Rb3NiGe2O7 (space group No. 15) | PBE+U | volume: 19.0 Å3/atom
LaScSi2O7 (space group No. 5), at 8 GPa | DFT (PBE) | volume: 12.4 Å3/atom
Pb2SnTiO6 (space group No. 25) | DFT-LDA | volume: 12.8 Å3/atom
ferroelectric LiNbO3 (space group No. 161), +2.4% biaxial strain in the (11-20) plane | DFT (PBE) | volume: 11.3 Å3/atom; vs measured: unstrained LiNbO3 (R3c): volume 10.55 Å³/atom (diffraction)
Ni4Al2BiSb (space group No. 6), +1% uniaxial strain along [001] | AM05 | volume: 14.7 Å3/atom
SnHfO3 (space group No. 87) | DFT (PBEsol) | volume: 16.0 Å3/atom
Si3CO8 (space group No. 12), at 8 GPa | DFT (PBE) | volume: 7.6 Å3/atom
CO2 (space group No. 152) | DFT (PBE) | volume: 7.4 Å3/atom; vs measured: CO2 (Pa-3): volume 14.82 Å³/atom (150 K, diffraction)
GaAlBP3 (space group No. 8) | DFT-LDA | volume: 16.2 Å3/atom
CdMg3S3Te (space group No. 156) | PET-MAD-S 1.6+D3(BJ) (machine-learned potential) | volume: 25.3 Å3/atom
Ag2InAlO4 (space group No. 1) | DFT-LDA | volume: 12.4 Å3/atom
WRe7 (space group No. 47), +3% uniaxial strain along [100] | DFT (PBEsol) | volume: 15.0 Å3/atom